{"compound": "Cu2HgSiTe3Se", "space_group": "Cm, No. 8", "method": "r²SCAN+rVV10", "formation energy [eV/atom]": -0.17}
{"compound": "In2Ti8N7", "space_group": "P-6m2", "method": "DFT (LDA)", "shear modulus [GPa]": 138, "Young's modulus [GPa]": 343}
{"compound": "BiSc2SbO8", "space_group": "P2, No. 3", "method": "an optimally tuned hybrid (PBE-based)", "tuned share of exact exchange at short range [%]": 25.8, "spread of the Wannier function that it's tuned on [Å²]": 1.00}
{"compound": "LiC32O4N2H33", "space_group": "P1, No. 1", "method": "r²SCAN+D4", "density [g/cm³]": 1.42, "energy above competing phases [meV/atom]": 195}
{"compound": "NiNbO4", "space_group": "P-1, No. 2", "method": "DFT-r2SCAN", "net magnetic moment [μB/atom]": 0.00}
{"compound": "Sr4Co3IrO12", "space_group": "Im-3m, No. 229", "method": "DFT-r2SCAN", "largest atomic moment [μB]": 2.60, "magnetisation [T]": 0.62, "size of the spin polarisation at Fermi level [%]": 38, "lead of parallel spins over the best other order [meV per magnetic atom]": 23}
{"compound": "NiAuPb3(001) surface", "space_group": "P21/m, No. 11", "system": "slab: large", "method": "DFT-r2SCAN", "adsorption energy of H by r2SCAN [eV]": 0.21, "adsorption energy of CO by r2SCAN [eV]": -0.35, "adsorption energy of H less that of CO by r2SCAN [eV]": 0.56}
{"compound": "SiAsS", "space_group": "P-1", "method": "rev-vdW-DF2", "formation energy [eV/atom]": -0.31}
{"compound": "LiRh4In5(101) surface", "space_group": "C2/m, No. 12", "method": "r²SCAN+rVV10", "work function [eV]": 4.48}
{"compound": "Si6C6H7", "space_group": "Cc", "method": "DFT-r2SCAN", "net magnetic moment [μB/atom]": 0.00}
{"compound": "CsNi4P3", "space_group": "P4/mmm", "method": "DFT-r2SCAN", "bulk modulus [GPa]": 73}
{"compound": "ordered Ga0.2Al0.8As0.5P0.5", "space_group": "P-4m2, No. 115", "method": "DFT-HSE06", "volume [Å³/atom]": 21.7}
{"compound": "Mg3Zn12AlOF31", "space_group": "Cm, No. 8", "method": "r²SCAN+rVV10", "energy above competing phases [meV/atom]": 18}
{"compound": "Ca5AlSiSb", "space_group": "Ima2", "method": "DFT-r2SCAN", "largest atomic moment [μB]": 0.09, "magnetisation [T]": 0.00, "size of the spin polarisation at Fermi level [%]": 92, "lead of parallel spins over the best other order [meV per magnetic atom]": 32}
{"compound": "body-centered cubic Na", "method": "DFT-r2SCAN", "volume [Å³/atom]": 37.7, "measured": "volume 37.71 Å³/atom (5 K, diffraction)"}
{"compound": "TaMnSb", "space_group": "I4/mmm, No. 139", "method": "DFT-r2SCAN", "net magnetic moment [μB/atom]": 1.30}